Computed values

We ran DFT (PBEsol) on Nb2Pd2SiGe (space group Pmn21) and found that its ΔEf is -0.7 eV per atom. When the (100) surface of Ba2CuO3 (space group Immm) (7.5 Å film) is calculated with r2SCAN+rVV10, the computed electronic band gap is 0.0 eV. When the (1 0 0) BaPtGa3 surface (space group I4mm) (8.9 Å film) is calculated with r2SCAN meta-GGA, the surface formation energy is 0.8 J/m2. When the neutral H interstitial (H_i) in ordered CaSe0.8Te0.2 (space group I4/m) (30-atom cell) is calculated with M05-2X, the computed gap between the highest occupied and lowest unoccupied levels is 3.837 eV, the total spin magnetic moment of the cell is 1 Bohr magnetons and the maximum site-projected spin moment is 0.261 Bohr magnetons. We ran r2SCAN meta-GGA on a neutral Rh-site vacancy (VRh) in Ti2IrRhCo2Al2 (space group P-4m2) (32-atom cell, from the pure elements) and found that its defect formation energy is 3.0 eV. When the (1 0 0) PbSn2Te3 surface (space group Immm) (9.0 Å film) is calculated with N12, the computed direct band gap is 0.694 eV. We ran r2SCAN meta-GGA on TiWPt2Si4 (space group P2/m) and found that its lattice parameter along the a axis is 4.940 Å, its unit-cell parameter b is 3.402 Å, its cell length c is 7.044 Å, its density is 10.30 g/cm3, its ⟨dNN⟩ is 2.501 Å and its average distance d_avg from Pt to the 6 nearest atoms is 2.506 Å. When Zn substituting for Al in Nb3Mo3PtAl (space group R3) (1 in 4) is calculated with DFT (PBEsol), the ΔE_sub is 0.9 eV. Experiment gives CdSe (phase not stated) a band gap of 1.7 eV (bulk macrocrystals). When rock salt cadmium selenide is calculated with HSE06 hybrid DFT, the computed largest spacing between adjacent energy levels near the Fermi level is 0.304 eV and the computed gap between the highest occupied and lowest unoccupied levels is 0.304 eV. When a neutral S-site vacancy (VS) in NaPdPS4 (space group Fmmm) (28-atom cell, from the pure elements) is calculated with r2SCAN meta-GGA, the defect formation energy is 1.8 eV. We ran PET-OMat-S+D3(BJ) (machine-learned potential) on K4NaLiP2 (space group C2/m) and found that its Debye temperature from elastic constants is 231.9 K. When neutral antisite Rh on the Au sublattice (RhAu) (next to 5 Au and 5 Hf) in Hf2RhAu3 (space group P4mm) (24-atom cell) is calculated with r2SCAN meta-GGA, the density of states within about 0.4 eV of the Fermi energy is 0.359 states/eV per atom. When a substitutional Ag impurity at the W site (AgW) in D019 WCo3 (1 in 6) is calculated with r2SCAN meta-GGA, the density of states within about 0.4 eV of the Fermi energy is 0.765 states/eV per atom, the spin polarization near the Fermi level is -33.07 %, the total spin magnetic moment of the cell is 14.91 Bohr magnetons and the maximum site-projected spin moment is 1.319 Bohr magnetons. We ran LDA (VWN) on the (0 0 1) Ga2Al surface (space group P4/mmm) (12.2 Å film) (remark: doubtful) and found that its density of states within about 0.2 eV of the Fermi energy is 0.346 states/eV per atom. When the (1 1 0) Hf5Co4Zn surface (space group P4/mmm) (6.7 Å film) is calculated with HSE06 hybrid DFT (remark: doubtful: it includes the strain energy of another functional's geometry), the surface formation energy is 2.2 J/m2. When a slab model of the (100) surface of Zn2Ge3O8 (about 10 Å thick (on the ordered crystal's own axes)) is calculated with DFT-LDA, the ionization potential is 7.0 eV. We ran r2SCAN meta-GGA on neutral antisite S on the Se sublattice (SSe) (next to 3 Pb and 3 Sn) in Pb2Sn2SSe3 (space group R-3m) (32-atom cell) (remark: doubtful: the cells may differ in a second way, such as a distortion that only some of them made, so their differences needn't come from the stated change) and found that its mean outward NN displacement Δr around the defect is -0.048 Å and its maximum host-atom displacement is 0.165 Å. When a neutral Ag-site vacancy (VAg) in Pd2AgSn (space group P4/mmm) (32-atom cell, from the pure elements) is calculated with DFT (PBEsol), the defect formation energy is 0.7 eV. When TiFe2Co5 (space group I4/mmm) is calculated with EAM (force field), the shear modulus (VRH average) is 59.17 GPa, the Hill-averaged Young's modulus is 160.2 GPa, the stiffness matrix element C11 is 308.2 GPa, the stiffness matrix element C12 is 71.19 GPa, the stiffness matrix element C13 is 167.8 GPa and the stiffness matrix element C33 is 213.7 GPa. We ran WC on the (1 1 0) Mg2Y2Cu surface (space group Ibam) (11.5 Å film) (remark: doubtful: it includes the strain energy of another functional's geometry) and found that its surface formation energy is 1.0 J/m2. We ran r2SCAN+D3(BJ)-ATM on the neutral H interstitial (H_i) in SrSnP2O8 (space group P-3) (36-atom cell) and found that its total spin magnetic moment of the cell is 1 Bohr magnetons and its maximum site-projected spin moment is 0.255 Bohr magnetons. Measurements on Ba5Ga5Sn (P-6m2) find a = 5.995, c = 10.86 Å (diffraction). When Ba5Ga5Sn (space group P-6m2) is calculated with r2SCAN meta-GGA, the lattice parameter along the a axis is 5.998 Å and the cell length c is 11.00 Å. We ran MS1 on Bi substituting for Se (next to 1 Pt and 2 Sn) in Sn2PtSe6 (space group C2/m) (1 in 18) (remark: doubtful: it includes the strain energy of another functional's geometry) and found that its ΔE_sub is 1.5 eV. When a substitutional Be impurity at the Ni site (BeNi) in L12 Ni3Ge (space group Pm-3m) (1 in 24) is calculated with r2SCAN meta-GGA, the lattice parameter along the a axis is 3.528 Å, the ⟨d⟩ from the doped site to its 12 NNs is 2.468 Å and the per-atom volume change ΔV/V0 is -0.536 %.